Calculated properties

- Se3Te3 in R3, No. 146: HSE theoretical E_g (direct) 1.46 eV, theoretical energy gap including spin-orbit interaction 1.15 eV; vs lab value: Se0.5Te0.5 (alloy, P3121): optical gap 0.75 eV (approximate, nominal composition, optical absorption)
- BaCdO6Ti2 in Fm-3m, No. 225: HSE theoretical E_g (direct) 1.91 eV, theoretical energy gap including spin-orbit interaction 1.87 eV, calculated density 6.14 g cm⁻³, energy above the convex hull of competing phases 128 meV per atom
- Al2O9Y4 in P21/c, No. 14: r2SCAN0 theoretical E_g (direct) 7.22 eV, calculated density 4.57 g cm⁻³, energy above the convex hull of competing phases 22 meV per atom; vs lab value: density 4.497 g/cm³ (ceramic, 99.5% dense, spark plasma sintered at 1800 C, Archimedes)
- Pb2ZrTiO6 in R3m: HSE theoretical E_g (direct) 3.95 eV, theoretical energy gap including spin-orbit interaction 3.69 eV, calculated density 8.03 g cm⁻³
- AuBeCuSiTe4 in I-4, No. 82: HSE06+D3 theoretical E_g (direct) 1.60 eV, calculated density 6.73 g cm⁻³, energy above the convex hull of competing phases 23 meV per atom
- MoNbO4 in I41md, No. 109: r2SCANh theoretical E_g (direct) 1.28 eV, theoretical energy gap including spin-orbit interaction 1.15 eV, calculated density 5.94 g cm⁻³, energy above the convex hull of competing phases 20 meV per atom
- O5Ta2 in Pmmn, No. 59: r²SCAN theoretical E_g (direct) 3.44 eV; vs lab value: O5Ta2 (Amm2): band gap 4.0 eV (powder, diffuse reflectance)
- Li4Ag2Te3 in P-3m1: r2SCAN+D4 theoretical E_g (direct) 2.03 eV
- O8PVY2 in I-4m2, No. 119: HSE theoretical E_g (direct) 4.67 eV, theoretical energy gap including spin-orbit interaction 4.67 eV
- Mg3MoN4 in P-43m, No. 215: HSE theoretical E_g (direct) 3.92 eV, theoretical energy gap including spin-orbit interaction 3.60 eV
- YCuO2 in P2/c: r²SCAN theoretical E_g (direct) 1.82 eV
- Hg5O14S4 in C2, No. 5: HSE theoretical E_g (direct) 2.47 eV, theoretical energy gap including spin-orbit interaction 2.49 eV
- AgZnAuSiTe4 in I-4: HSE theoretical E_g (direct) 0.98 eV
- AlF6Na3 in R-3, No. 148: r²SCAN theoretical E_g (direct) 7.85 eV
- AgIn(SeO4)2 in C2/m: HSE theoretical E_g (direct) 3.00 eV
- Ca2Sb2Zn in Pm, No. 6: HSE theoretical E_g (direct) 0.10 eV
- BiCeNTe2 in P4/nmm, No. 129: HSE theoretical E_g (direct) 0.96 eV
- Fe2VAl in Fm-3m: HSE theoretical E_g (direct) 1.37 eV
- Ac2Ti2O7 in Cmc21: HSE theoretical E_g (direct) 4.50 eV
- LaO6SbSi in P-6c2, No. 188: HSE theoretical E_g (direct) 6.09 eV, calculated density 5.66 g cm⁻³, energy above the convex hull of competing phases 36 meV per atom
- chalcopyrite AgGaS2: r2SCANh theoretical E_g (direct) 2.26 eV, theoretical energy gap including spin-orbit interaction 2.25 eV, calculated density 4.67 g cm⁻³, energy above the convex hull of competing phases -77 meV per atom; vs lab value: band gap 2.73 eV, band gap 2.6 eV, density 4.72 g/cm³ (chalcopyrite, X-ray)
- FNbO in P63mc, No. 186: HSE theoretical E_g (direct) 1.91 eV
- AlSbO4 in Cmmm: HSE theoretical E_g (direct) 3.94 eV, theoretical energy gap including spin-orbit interaction 3.95 eV, calculated density 5.80 g cm⁻³, energy above the convex hull of competing phases 8 meV per atom
- Ag9NO11Si2 in P1, No. 1: HSE theoretical E_g (direct) 1.63 eV